vdW-DF3-opt2 predicts that 211 MAX phase chromium aluminium carbide has a cell volume per atom of 11.0 Å³ per atom.
Experimentally, Tl3AsSe3 (R3m) has a volume of 28.50 Å³/atom (diffraction). LDA predicts that Tl3AsSe3 (R3m) has a cell volume per atom of 26.4 Å³ per atom.
r²SCAN+rVV10 gives Hf3Ge2 (P4/mbm) a cell volume per atom of 18.6 Å³ per atom.
In experiments on Ge (Fd-3m), the volume is 22.64 Å³/atom (298 K, diffraction). rVV10 gives diamond-cubic germanium a cell volume per atom of 24.5 Å³ per atom.
In the lab, NbCr2 (Fd-3m) shows a volume of 14.13 Å³/atom (diffraction). r2SCAN gives C15 NbCr2 (Fd-3m) a cell volume per atom of 13.8 Å³ per atom.
r2SCAN predicts that Ru2TiSi (Fm-3m) has a cell volume per atom of 13.3 Å³ per atom.
optB88-vdW predicts that Cu1 S4 V2 (Fd3̄m) has a cell volume per atom of 17.1 Å³ per atom.
Experiment gives KInS2 (C2/c) a volume of 27.91 Å³/atom (diffraction). RPBE predicts that KInS2 (C2/c) has a cell volume per atom of 31.3 Å³ per atom.
As measured, Ni3P (I-4) has a volume of 10.98 Å³/atom (diffraction). optB88-vdW gives nickelphosphide (trinickel phosphide) a cell volume per atom of 11.0 Å³ per atom.
revPBE+D3 gives Co3 Lu1 (R3̄m) a cell volume per atom of 13.5 Å³ per atom.
Measurements on CsDyCdSe3 (Cmcm) find a volume of 31.00 Å³/atom (153 K, diffraction). PBE+D3 gives CsDyCdSe3 (Cmcm) a cell volume per atom of 30.8 Å³ per atom.
As measured, CoCl2 (R-3m) has a volume of 21.09 Å³/atom (diffraction). PBEsol gives CdCl2-type cobaltous chloride (R3̄m) a cell volume per atom of 20.5 Å³ per atom.